DFT-PBEsol predicts that hexagonal HfMoN2 (P-6m2) has a cell volume per atom of 12.4 Å³ per atom.

HSE06+D3(BJ)-ATM predicts that CdZn3S2Se2 (P3m1) has a computed minimum direct energy gap of 1.746 eV.

revPBE gives orthorhombic MgCd3Se4 (Amm2) (ε_[100] = +1.5%, uniaxial) a m_e* of 0.10 m_0.

PET-MAD-S 1.6 (machine-learned potential) gives hexagonal Be5Sc (P6/mmm) (-1.5% (0001) biaxial strain) an energy relative to the unstrained structure of 3.905 meV/atom and an avg. in-plane stress (+ = tension) of -4.137 GPa.

MACE-MPA-0 (machine-learned potential) gives Gd2O3 (P-3m1) (on the lattice of La2O3) (remark: without LO-TO splitting) a highest-frequency Γ mode without LO–TO splitting of 406 1/cm. Experimentally, unstrained Gd2O3 (Ia-3) has a highest zone-centre phonon of 569 cm⁻¹ (powder, Raman).

DFT-PBE predicts that TiIn (P4/mmm) has a D(E) averaged from about 0.2 eV below to about 0.2 eV above E_F of 0.845 states/eV per atom and a mean Fermi speed of 3.542 10⁵ m/s.

DFT-PBE predicts that Cu5Zn8 (I-43m) (+0.5% biaxial strain in the (001) plane) has a cell volume per atom of 13.6 Å³ per atom. In the lab, unstrained Cu5Zn8 (I-43m) shows a volume of 13.46 Å³/atom (diffraction).

DFT (LDA) gives rhombohedral NaBiPI (R3m) a softest optical mode frequency at q = 0 (negative if unstable) of 60.50 1/cm.

DFT-PBE gives orthorhombic K2LiSb (Cmcm) a computed minimum direct energy gap of 0.971 eV.

optB86b-vdW predicts that monoclinic HfTi3Si4 (Pm) (ε_biax = +2% in the (001) plane, all other strains zero) has a D(E) averaged from about 0.2 eV below to about 0.2 eV above E_F of 0.316 states/eV per atom.

AM05 gives TaWMo2Si8 (I-4m2) a computed bandgap energy of 0.00 eV.

revPBE gives In3AsSb2 (Imm2) a cell volume per atom of 35.2 Å³ per atom.

DFT-r2SCAN gives ZnBiS (Pnma) a cell parameter a of 13.90 Å, a unit-cell parameter b of 3.999 Å, a c-axis lattice parameter of 5.947 Å, a ρ of 6.159 g/cm^3 and a mean nearest-neighbour (NN) spacing of 2.480 Å.

DFT-PBEsol predicts that monoclinic Al8O8TeSe3 (C2/m) (at 2.5 gigapascals) has a cell parameter a of 10.05 Å, a unit-cell parameter b of 10.06 Å, a c-axis lattice parameter of 6.466 Å, a ρ of 3.911 g/cm^3, a mean nearest-neighbour (NN) spacing of 1.980 Å and a smallest first-neighbour distance of oxygen of 1.900 Å.

DFT-PBE gives trigonal RuCo (P3m1) a D(E) averaged from about 0.2 eV below to about 0.2 eV above E_F of 1.086 states/eV per atom, a spin polarisation in the vicinity of the Fermi level of -2.56 % and a maximum site-projected spin moment of 1.407 μ_B.

PBE+D3 predicts that rhombohedral Cd5SSe2Te2 (R3m) (remark: doubtful: the gap is so narrow that the bands may be crossed or inverted) has a computed bandgap energy of 0.13 eV.

DFT-PBEsol predicts that a 2D sheet of YOCl has an average two-dimensional elastic modulus E_2D of 111.4 N/m.

DFT-PBEsol gives rhombohedral Hf2Zr2C3N (R-3m) (-2.4% (0001) biaxial strain) a cell parameter a of 3.186 Å, a c-axis lattice parameter of 32.33 Å, a ρ of 10.33 g/cm^3, a mean nearest-neighbour (NN) spacing of 2.267 Å, a smallest first-neighbour distance of carbon of 2.257 Å and a maximum distance from C to its first-shell neighbors of 2.296 Å.

DFT-r2SCAN predicts that Li5PS4Cl2 (Amm2) has a harmonic average of the effective mass of holes over crystal directions of 1.463 m_0.

DFT-PBE predicts that monoclinic NbMoO4 (Cm) has a D(E) averaged from about 0.2 eV below to about 0.2 eV above E_F of 0.343 states/eV per atom.

DFT-PBE gives Na2MgC2O6 (R-3) (at 5 GPa) a static relative permittivity of 6.4.

PET-MAD-S 1.6 (machine-learned potential) gives cubic perovskite CsHgF3 a cell volume per atom of 19.3 Å³ per atom. When it is measured, the volume is 19.09 Å³/atom (diffraction).

DFT-PBEsol predicts that tetragonal Ba2ZrTe4 (I4/mmm) (-1.6% (001) biaxial strain) (remark: doubtful) has a D(E) averaged from about 0.2 eV below to about 0.2 eV above E_F of 0.095 states/eV per atom.

DFT-PBE gives monoclinic LuVO4 (P21) (cell parameters taken from LuNbO4) a m_e* of 2.34 m_0.

DFT-PBE gives a 2D sheet of ZrHf3S8 a harmonic average of the effective mass of holes over crystal directions of 0.259 m_0.

PET-OMat-S (machine-learned potential) predicts that orthorhombic HfZrTi2Si8 (C222) has a softest optical mode frequency at q = 0 (negative if unstable) of 97.49 1/cm.

DFT-r2SCAN predicts that SrTl (Pm-3m) (on the lattice of SrHg) has a mean nearest-neighbour (NN) spacing of 3.442 Å and an average distance from the Tl site to its 8 nearest neighbors of 3.442 Å.

PET-MAD-S 1.6 (machine-learned potential) predicts that PbSi3CGe3 (Cm) has a compression modulus of 86 GPa.

revPBE predicts that a 2D sheet of In3TeSeS has an EA of 4.15 eV.

DFT-PBEsol gives tetragonal CaPd2Ge2 (I4/mmm) (+3% (001) biaxial strain) a computed bandgap energy of 0.00 eV. As measured, unstrained CaPd2Ge2 (I4/mmm) has a band gap of 0 eV (a metal, no gap).

revPBE gives orthorhombic In2GaN3 (Imm2) (remark: doubtful: it includes the strain energy of another functional's geometry) a formation energy of 0.09 eV per atom.

PBE+U predicts that hexagonal Cs3MgFe2F9 (P63/mmc) has a maximum site-projected spin moment of 3.780 μ_B.